Calculated properties

NbIr2Co (space group #40) | GGA-PBEsol | mean atomic volume: 13.8 A^3/atom
SrPd2SnP (space group #107) | SevenNet-l3i5 (machine-learned potential) | mean atomic volume: 21.1 A^3/atom
Pt7Cu (space group #225), +1% biaxial strain in the (001) plane | r²SCAN | mean atomic volume: 15.0 A^3/atom; vs observed: unstrained Pt7Cu (Fm-3m): volume = 14.77 Å³/atom (diffraction)
Pt2VTeSe5 (space group #8) | MACE-MPA-0 (machine-learned potential) | mean atomic volume: 23.6 A^3/atom